Calculated properties

## tetragonal AlSi2TaO8 in I-4m2, on the lattice of ScSi2TaO8
LAK results
computed direct band gap: 4.803 eV

## monoclinic InScLa2O6 in P2_1/c, +3.38% shear strain between [010] and [001]
DFT (LDA) results
computed direct band gap: 3.361 eV

## cubic perovskite SnPbO3
WC results
computed direct band gap: 2.554 eV
expt.: SnPbO3 (Fd-3m): band gap = 2.8 eV (powder, UV-vis diffuse reflectance)

## rhombohedral In2Y3N5 in R-3m, on the lattice of Sc3In2N5
DFT-PBE results
computed direct band gap: 0.636 eV

## tetragonal AlYLu2O6 in I4/m, on the lattice of Lu2ScAlO6
DFT-PBE results
computed direct band gap: 3.399 eV

## Zr3N2O3 in Cmc21
DFT (LDA) results
computed direct band gap: 2.787 eV

## YNbO4 in P-4m2
PW91 results
computed direct band gap: 2.083 eV
expt.: YNbO4 (C2/c): band gap = 4.1 eV (powder, absorption edge and luminescence excitation)

## tetragonal WSe3 in P4/ncc
HSE06@PBE results
computed direct band gap: 0.816 eV

## SnGeHf2O6, two-dimensional crystal, +1% biaxial strain in its plane
PBE0@PBE results
computed direct band gap: 5.405 eV

## orthorhombic Zn2MgO3 in Cmc2_1, Cmc21 order with 56% unlike pairs
HSE06@PBE results
computed direct band gap: 3.356 eV
expt.: Zn2MgO3 (alloy, P63mc): band gap = 3.99 eV (film, optical transmission)

## tetragonal SrLi2GeS4 in I-42m, +1.6% biaxial strain in the (001) plane
GLLB-SC results
computed direct band gap: 3.714 eV
expt.: unstrained SrLi2GeS4 (I-42m): band gap = 3.75 eV (powder, optical absorption edge)

## monoclinic Sb2AsPO10 in C2, -1.5% uniaxial strain along [001]
revPBE+D3(BJ) results
computed direct band gap: 2.159 eV

## cubic NbYPb2O6 in Fm-3m, on the lattice of Ba2YNbO6
r2SCAN0 results
computed direct band gap: 4.474 eV

## rhombohedral ordered Mg0.5Zn0.5Se in R3m
LAK results
computed direct band gap: 2.546 eV

## orthorhombic GeTiO4 in Pmn2_1, on the lattice of GeSiO4
DFT-PBEsol results
computed direct band gap: 2.294 eV

## hexagonal ordered In0.5Ga0.5Se in P6_3mc
GW (G0W0@PBE) results
computed direct band gap: 1.180 eV

## CsCl-type CsI
GW (G0W0@LDA) results
computed direct band gap: 5.567 eV
expt.: band gap = 6.37 eV

## BeF2 in P6222
DFT-PBE results
computed direct band gap: 8.275 eV

## tetragonal ZrPbO2Se in P4/mmm
DFT-HSE06 results
computed direct band gap: 1.628 eV

## orthorhombic ordered Ge0.5Si0.5O2 in Cmmm, at 6 GPa
PBE0@PBE results
computed direct band gap: 6.129 eV

## half-Heusler TaFeSb in F-43m
DFT-HSE06 results
computed direct band gap: 2.355 eV

## c-BN, +2.4% uniaxial strain along [110]
DFT-HSE06 results
computed direct band gap: 10.11 eV
expt.: BN (hexagonal (layered), P63/mmc): smallest direct gap = 6.42 eV (film, 300 K, photocurrent excitation spectroscopy)

## chalcopyrite InLiTe2, +3% biaxial strain in the (001) plane
DFT-HSE06 results
computed direct band gap: 2.064 eV
expt.: unstrained InLiTe2 (chalcopyrite, I-42d): band gap = 1.46 eV

## tetragonal GaInCu2S4 in I-4
DFT-PBEsol results
computed direct band gap: 0.432 eV